First-principles data

Within MACE-MPA-0 (machine-learned potential), AgCuPS4 [I-4] (remark: without LO-TO splitting) is found to have a highest zone-center phonon of 421 cm-1. Ca2PtSn [Cmc21] was studied in MACE-MPA-0 (machine-learned potential) (remark: without LO-TO splitting), where its highest zone-center phonon equals 201 cm-1. orthorhombic Hf3V5Zn2 [Amm2] was studied in PET-OMat-S (machine-learned potential) (remark: without LO-TO splitting), where its highest zone-center phonon equals 265 cm-1. Sc4NO3 [Pm-3m] was studied in SevenNet-l3i5 (machine-learned potential) (remark: without LO-TO splitting), where its highest zone-center phonon equals 496 cm-1. trigonal Cu5Co7 [P3m1] was studied in PET-OMat-S (machine-learned potential) (remark: without LO-TO splitting), where its highest zone-center phonon equals 273 cm-1. Within LDA, CO2-III [Cmce] (remark: without LO-TO splitting) is found to have a highest zone-center phonon of 2379 cm-1. When CO2 (alpha-CO2 (cubic), Pa-3) is measured, the highest zone-centre phonon is 2344 cm⁻¹ (film, 65 K, infrared transmission spectroscopy). tetragonal Ba2RuHgN [P4/mmm] was studied in PBEsol (remark: without LO-TO splitting), where its highest zone-center phonon equals 674 cm-1. Within r²SCAN, TaNb2VN4 [Pmm2] (+1% biaxial strain in the (001) plane) (remark: without LO-TO splitting) is found to have a highest zone-center phonon of 644 cm-1.